DFT results

Hf$_\text{Ti}$ (next to 3 S and 3 Se) in Ti$_{3}$SeS$_{2}$ [Cm] (1 in every 18 substituted) was studied in MACE-MPA-0 (machine-learned potential), where its energy of substitution equals 0.11 eV.

ordered Hf$_{0.5}$Ti$_{0.5}$O$_{2}$ [I4$_{1}$md] was studied in DFT (PBE), where its atomic volume equals 11.6 Å³ per atom.

The (10$\bar{1}$0) surface plane of hexagonal GaN (5.6 Å thin film) was studied in DFT-LDA, where its electron affinity (EA) equals 4.31 eV. Measurements on the (10-10) surface of GaN (P63mc) find an electron affinity of 4.06 eV ((10-10) face, scanning tunnelling spectroscopy in vacuum).

The (100) surface of MgSiO3 [C2/m] (12.3 Å film) was studied in vdW-DF (remark: doubtful: it includes the strain energy of another functional's geometry), where its specific surface energy equals 0.41 J/m2.

Al substituting for Pt in FePtPdNi [Pmmm] (25% Al) was studied in r2SCAN meta-GGA, where its mean density of states in a window of roughly ±0.4 eV centred on E$_{F}$ equals 0.679 states/eV per atom, its spin polarisation near the Fermi level equals -59.34 %, its M$_{tot}$ per cell equals 18.13 μ_B and its maximum local spin moment equals 3.317 μ_B.

Within WC, the (11-20) surface of TiMoC2 [R-3m] (7.6 Å film) is found to have a mean density of states in a window of roughly ±0.2 eV centred on E$_{F}$ of 0.576 states/eV per atom.

Within HSE06@PBE, a (110)-oriented film of GaSb (~11 Å thick) is found to have a theoretical energy band gap of 0.94 eV.

Within DFT-LDA, Ga2TeSe [Cm] is found to have a hole effective mass (harmonic mean over directions) of 0.367 mₑ.